Simulation summary

NaAgCd2In2S6 (Pm, monoclinic), (1,1) superlattice; PET-OMat-S (machine-learned potential); volume 26.3 Å³ per atom
Zn2Cd2SeTe3 (R3m), 4 + 4 superlattice; PBEsol; volume 29.5 Å³ per atom
ordered Ta2.5Nb2.5Ru (P2/m, monoclinic), (1,1) superlattice; r²SCAN; volume 17.2 Å³ per atom
Pd4AgAuSn2 (P4/mmm, tetragonal), (1,1) superlattice; PET-MAD-S 1.6 (machine-learned potential); volume 17.0 Å³ per atom
γ-MoC (P-6m2); PBEsol; volume 10.1 Å³ per atom
rock-salt YN (Fm-3m, cubic); r²SCAN; volume 14.7 Å³ per atom [experimental value: volume = 14.65 Å³/atom (diffraction)]
Co8FeAg (P2/c, monoclinic), (2,2) superlattice; r²SCAN; volume 11.6 Å³ per atom
CaMgSbH (P-6m2, hexagonal); PBEsol; volume 20.1 Å³ per atom
RbHTe (P21/m); PBEsol; volume 32.9 Å³ per atom
NbPd (P4/nmm, tetragonal); PET-MAD-S 1.6 (machine-learned potential); volume 16.6 Å³ per atom
TaPd (P4/nmm, tetragonal); PBEsol; volume 16.1 Å³ per atom
BaSrOTe (Pma2, orthorhombic), (2,2) superlattice; HSE06; volume 29.7 Å³ per atom
Ir2PtNi (I-4m2, tetragonal); PET-OMat-S (machine-learned potential); volume 13.9 Å³ per atom
TlSb2 (P6/mmm, hexagonal); LDA; volume 27.4 Å³ per atom
KEuO2 (R-3m, rhombohedral); MS-PBEl; volume 17.4 Å³ per atom
ordered TiFeIrAl0.5Ga0.5 (P-4m2, tetragonal), (2,2) superlattice; HSE06; volume 13.1 Å³ per atom